In the lab, YNi2Si2 (I4/mmm) shows a = 3.955, c = 9.568 Å (powder, X-ray diffraction). With r2SCAN, we obtain for YNi2Si2 in I4/mmm a lattice parameter a of 3.9479 Å and a lattice parameter c of 9.4912 Å.
With r²SCAN+rVV10, we obtain for a 4-atom Mo cluster on a free monolayer of MoS2, with one top S in 16 missing (lowest flat-lying form) (remark: the flat form isn't level) a d_min(Mo-Mo) in the cluster of 2.15 Å, a distance to the nearest surface S atom of 2.38 Å, a cluster net charge from Bader analysis of 1.37 e, a net spin magnetization of the cluster by Hirshfeld partitioning of 0.0 μB and an adhesion energy of the cluster to the support, without cluster relaxation energy (positive = attractive) of 6.96 eV.
With r²SCAN on PBEsol geometries, we obtain for H atoms dispersed at random in the lattice interstices of Co in P6₃/mmc (defect-to-lattice-site ratio 3.1:100, initial spin moments aligned parallel) (remark: this functional tends to overestimate metals' moments) a N(E_F) of 0.71 states/(eV atom).
With detailed balance with unit sticking on optB88-vdW//rev-vdW-DF2, we obtain for SiH₂F₂* on Si-terminated t-MoSi₂(112) (remark: the same calculation in rev-vdW-DF2 missed its lab check on binding energies) a desorption rate constant at 200 °C, log10(k/s⁻¹) of 12.3, a desorption rate constant at 300 °C, log10(k/s⁻¹) of 12.7 and a desorption rate constant at 400 °C, log10(k/s⁻¹) of 12.9.
With r²SCAN+rVV10, we obtain for the reaction O-H* + HfCp2Me2 → O-Hf(C5H5)2Me* + CH4 (HfCp2Me2 = bis(cyclopentadienyl)dimethylhafnium) at a full inhibitor layer of bis(dimethylamino)dimethylsilane (bound by SiMe2(NMe2)2 + H* → SiC4H12N* + C2H7N; 2.1 per nm²) on amorphous SiO₂ surface with an OH density of 4.1 nm⁻² (1.45 nm² of surface per supercell) (remark: not checked against measurements; one patch of a glass that a learned potential made; the slab has a lower form) an apparent activation energy relative to the separated reactants of 0.63 eV, an E_a from the adsorbed state of 1.47 eV, an inhibitor-induced shift in transition-state energy (inhibited minus uninhibited surface, each at its best site) of 1.37 eV, an adsorbed-product state energy with respect to the isolated reactants of -1.05 eV and a reaction energy between isolated reactants and isolated products of -1.62 eV.
Calculations on the gas-phase reaction [SnCl4]2 → 2 SnCl4 with r²SCAN-D4//PBE0-D3(BJ) (remark: the dimer is a loose pair) yield a Δ_dissH(298 K) of 11.5 kJ/mol.
Calculations on F adsorbed on Ni/Si-terminated NiSi(111) (axes b < a < c, the most weakly bound atom of an adsorbed layer of 5.2 F atoms/nm² (4 per cell), with the others left on the surface, most stable site) with rev-vdW-DF2 yield a magnitude of the largest host-atom displacement from all F in the simulation cell of 0.30 Å and an elastic energy stored in the cell's host lattice by all its fluorine atoms of 0.56 eV.
With r²SCAN+rVV10, we obtain for the reaction HCl(g) → Cl* + H* (dissociative adsorption; Cl goes to the Ga adatom and H to the N rest atom) at an adatom and the nearest rest atom (bare Ga and bare N) on clean GaN(000-1)-2×2 with Ga adatoms (1.05 nm² cell) a d(Cl-Ga) of the new bond, product of 2.13 Å and a d(H-N) of the new bond, product of 1.02 Å.
With transition-state theory on HSE06-D3(BJ)//r²SCAN+rVV10, we obtain for the reaction N-SiH2Cl* + N2H4 → N-SiH2(NHNH2)* + HCl (co-reactant's ligand exchange; following N-H* + SiH2Cl2 → N-SiH2Cl* + HCl; the grafted Si is bonded to one NH of the surface) on β-phase Si₃N₄(0001) with surface group densities of 6.0 nm⁻² (NH₂) and 6.0 nm⁻² (NH) (slab model with a 1.50 nm² lateral cell) (remark: r2SCAN+rVV10 missed its lab check on barriers; the products lie above the transition state) a log10 of the reaction rate per free site in s⁻¹ from the gas at 1 Torr and 100 °C of -1.6, a log10 of the reaction rate per free site in s⁻¹ from the gas at 1 Torr and 200 °C of -1.2, a log10 of the reaction rate per free site in s⁻¹ from the gas at 1 Torr and 300 °C of -0.9, a log10 of the reaction rate per free site in s⁻¹ from the gas at 1 Torr and 400 °C of -0.7, a log₁₀ of the first-order rate constant for reaction from the adsorbed state, in s⁻¹, at 100 °C of 4.8 and a log₁₀ of the first-order rate constant for reaction from the adsorbed state, in s⁻¹, at 200 °C of 6.1.
With rev-vdW-DF2, we obtain for the decomposition of surface-bound MoOCl₄ to surface-bound MoOCl₃ and Cl on Mo(110) with 5.3 coadsorbed NH per nm² (slab area 1.12 × 10⁻¹⁴ cm² per cell) (remark: this method missed its lab check on clean surfaces' barriers; the layer rearranges into a higher form than its reference, and a lower one may exist; a pose with a barely broken bond is lower; an adsorbed state may be short-lived; it may split as it lands; no saddle, as the path falls straight to the products; the top lies below the separated reactants or products) an E_a along the proposed path (from the adsorbed reactant) of -0.01 eV.
Calculations on the reaction Ir(EtCp)(chd)* → Ir(EtCp)* + chd* on Ir(111) (chd: 1,3-cyclohexadiene) with r²SCAN+rVV10//rev-vdW-DF2 (remark: this method puts whole depositions too far uphill) yield a Δ_rE for separately adsorbed species of -3.34 eV.
With rev-vdW-DF2//PBE0-D3(BJ), we obtain for the gas-phase reaction TaCp(CO)4 → Ta(CO)4 + Cp (remark: not checked against measurements) a molar enthalpy of reaction at 298 K of 485.0 kJ/mol.
Calculations on Sn-doped tetragonal Hf₀.₅Zr₀.₅O₂ (P42/nmc) with 6.25% of the cation sites substituted (relaxed lattice parameters and positions (zero stress), one Hf₁₅Zr₁₅Sn₂O₆₄ SQS, no configurational averaging) with r²SCAN+rVV10 yield a Sn effective coordination number of 5.4, a mean bond distance of Sn to its bonded neighbours of 2.056 Å, a Hf effective coordination number of 6.3, a mean bond distance of Hf to its bonded neighbours of 2.128 Å, a Zr effective coordination number of 6.7 and a mean bond distance of Zr to its bonded neighbours of 2.156 Å.
Calculations on Pd on Ru's site at the I1 stacking fault on (0001) in Ru in P63/mmc with r2SCAN (remark: not checked against measurements; the reference site may not be converged) yield a ΔE_seg (site adjacent to the fault plane, nearest position, negative = segregation favored) of -0.293 eV.
Calculations on N-doped 3C-SiC (F-43m) with 3.7% of the C sites substituted (1.8×10²¹ cm⁻³) (neutral dopants on a regular lattice, r2SCAN cell of the dopant-free crystal, SOC off) with TASK on r²SCAN geometries (remark: not checked against measurements) yield a rigid-band Fermi level above the CBM of the pristine host at the same electron density of 0.761 eV and a rigid-band density of states at the Fermi level of the undoped host at the same electron concentration of 4e+21 per eV per cm³.
Calculations on gaseous CF3OCH3 (name: methyl trifluoromethyl ether) with ωB97X-D3(BJ) yield an E_ZPE of 1.571 eV.
Calculations on the initial uptake of Mo(CO)6 after the inhibitor trimethylamine (100 Pa; a layer with a one-molecule gap in each cell wherever it stays) on clean W(110) vs. a-Si₃N₄ bearing 4.3 NH₂/nm² and 4.3 NH/nm² (precursor partial pressure 10 Pa) with transition-state theory on optB88-vdW//r²SCAN+rVV10 (no better than guessing on published processes) (remark: r2SCAN+rVV10 missed its lab check on sticking probabilities; first steps on ideal surfaces, not a film's selectivity; one patch of a glass that a learned potential made; the slab has a lower form; this approach missed its lab check on selectivity; uptake on W(110) may be too high) yield a log10[uptake rate on W(110) / uptake rate on Si₃N₄] at 150 °C of 10.4, a log10[uptake rate on W(110) / uptake rate on Si₃N₄] at 250 °C of 9.2 and a log10[uptake rate on W(110) / uptake rate on Si₃N₄] at 350 °C of 8.4.
Calculations on an isolated pair of neutral Sc and Cr atoms (lowest electronic state found, spin-unrestricted) with scalar-relativistic r²SCAN yield an expectation value of the S² operator with the atoms 0.5 Å apart of 0.76, an expectation value of the S² operator with the atoms 0.6 Å apart of 0.75, an expectation value of the S² operator with the atoms 0.7 Å apart of 0.75, an expectation value of the S² operator with the atoms 0.8 Å apart of 0.75, an expectation value of the S² operator with the atoms 0.9 Å apart of 0.75 and an expectation value of the S² operator with the atoms 1 Å apart of 0.75.
With PW6B95-D3(BJ)//ωB97X-D3(BJ), we obtain for the product complex of the gas-phase reaction WF6 + Si(OH)(NH2)3 → W(OSi(NH2)3)F5 + HF (singlet; second reactant: a molecular model of a silanol on nitride; surface modeled: silicon nitride) (remark: not checked against measurements) an enthalpy minus the summed enthalpies of the isolated reactants, all at 298 K of -73.2 kJ/mol.
With ωB97M-V//r²SCAN+rVV10 with a CCSD(T) cluster correction, we obtain for the etch step (*Si)3SiH + H2O(g) → (*Si)2SiH(OH) + *SiH (H2O breaking the Si-Si back bond) on H-terminated Si(111) with one H per top-layer Si atom (periodic surface cell, 1.15 nm² in area) (remark: not checked against measurements) a reactant adsorption energy before reaction (negative means binding) of -0.11 eV and an energy of reaction, separated reactants to product of 0.17 eV.
With rev-vdW-DF2, we obtain for AlH(CH₃)₂F adsorbed on the Al-terminated RuAl(100) surface an Al–F bond distance in the adsorbate of 1.96 Å and an Al–H bond distance in the adsorbate of 1.83 Å.
Calculations on Y₅Ir₂ in C2/c (r2SCAN-relaxed structure, b < c < a) with LAK yield a product of bulk resistivity and electron mean free path ρ_0λ (constant λ, conductivity averaged over directions) of 33.6 ×10⁻¹⁶ Ω m².
With r²SCAN+rVV10 with HSE06 band edges, we obtain for Znᵢ in tungstenite (WS₂) in P6₃/mmc (remark: a lower state may be missing) a no-phonon line energy for hole trapping by the defect in charge state 0 of 0.87 eV, a Franck–Condon shift for hole capture at charge 0 of 0.03 eV and a spectral width of the emission at T = 300 K (h⁺ capture, initial q = 0) of 0.09 eV.
With r²SCAN+rVV10//PBE0-D3(BJ), we obtain for the gas-phase reaction Hf(N(CH3)2)4 → HfH(N(CH3)2)3 + CH3NCH2 (remark: the same calculation in ωB97M-V missed its lab check on main-group barriers; the saddle lies below the separated products) an activation enthalpy at 298 K (one step) of 169.7 kJ/mol.
With transition-state theory with Eckart tunneling on PBE0-D3(BJ)//ωB97X-D3(BJ), we obtain for the gas-phase ligand exchange HfCl4 + Si2H6 → HfHCl3 + SiH3SiH2Cl (remark: not checked against measurements) a log10 k at 100 °C (high-pressure limit, k in cm³ molecule⁻¹ s⁻¹) of -29.2, a log10 k at 200 °C (high-pressure limit, k in cm³ molecule⁻¹ s⁻¹) of -26.1, a log10 k at 300 °C (high-pressure limit, k in cm³ molecule⁻¹ s⁻¹) of -24.0 and a log10 k at 400 °C (high-pressure limit, k in cm³ molecule⁻¹ s⁻¹) of -22.5.
With B2GP-PLYP-D3(BJ)//ωB97X-D3(BJ), we obtain for the CF₃CHI + H⁻ channel of DEA to gaseous CF₃CH₂I (parent molecule: 1,1,1-trifluoro-2-iodoethane) (remark: not checked against measurements) a thermochemical reaction threshold ΔE(0 K) of 3.68 eV.
With rev-vdW-DF2, we obtain for Ta(CH₃NCH₂) adsorbed on the Si-terminated TaSi₂(10-12) surface (remark: this method missed its lab check) an energy of formation from Ta(s), CH₄(g), NH₃(g) and H₂(g) of 1.34 eV.
With transition-state theory on optB88-vdW//r²SCAN+rVV10 (no better than guessing on published processes), we obtain for the initial uptake of MoO2Cl2 after the inhibitor acetylacetone (enol) (100 Pa; a full layer wherever it stays) on bare Mo(110) versus AlN(0001), with NH2 on three in four of the top Al atoms and NH3 on the rest (precursor at 10 Pa) (remark: r2SCAN+rVV10 missed its lab check on sticking probabilities; first steps on ideal surfaces, not a film's selectivity; the limits are for a further step that takes 1 s or no time; this approach missed its lab check on selectivity; uptake on AlN is rough; uptake on Mo(110) is rough) a lower limit of log10 of the uptake-rate ratio Mo(110)/AlN at 250 °C of -2.8, a lower limit of log10 of the uptake-rate ratio Mo(110)/AlN at 400 °C of -2.9, a lower limit of log10 of the uptake-rate ratio Mo(110)/AlN at 550 °C of -4.6, an orders of magnitude by which uptake on Mo(110) is faster than on AlN at 250 °C, upper limit of 0.1, an orders of magnitude by which uptake on Mo(110) is faster than on AlN at 400 °C, upper limit of -0.6 and an orders of magnitude by which uptake on Mo(110) is faster than on AlN at 550 °C, upper limit of 0.5.
With harmonic transition-state theory on RPBE//rev-vdW-DF2, we obtain for the reaction Ti(C6H6)2* → Ti(C6H6)* + C6H6* on Si-terminated C54-TiSi2(111) precovered with 17.6 Si per nm² (slab area 1.82 × 10⁻¹⁴ cm² per cell) (remark: the layer is metastable; DFT didn't follow the whole path) a log10 of the reactive sticking probability at 300 °C of -11.3.
With DD-r²SCAN, we obtain for S_O in bixbyite In₂O₃ in Ia-3 (total magnetization (μB): 0 for q = +4, 1 for q = +3, metastable minimum for q = +4) (remark: the same atoms are lower as another defect; one charge is never the lowest (negative U); one vibration describes it poorly; from an extrapolated curve; such values missed their lab check) a HR factor, q = +4, starting at the q = +3 geometry of 45 and a HR factor, q = +3, starting at the q = +4 geometry of 120.
With PBEsol on r²SCAN geometries, we obtain for an extra Na atom in amorphous Si4O5N2 (charge +1, Fermi level at mid-gap, mean over cells' lowest sites) (remark: not checked against measurements; a learned potential made the glass) a solution energy with bulk sodium as the reference state of -1.39 eV and a solution energy relative to an isolated Na atom of -2.54 eV.
Calculations on gaseous Rh(C5Me5)(CO)2⁻ (doublet, anion of: dicarbonyl(pentamethylcyclopentadienyl)rhodium) with ωB97X-D3(BJ) yield an E_ZPE of 6.408 eV.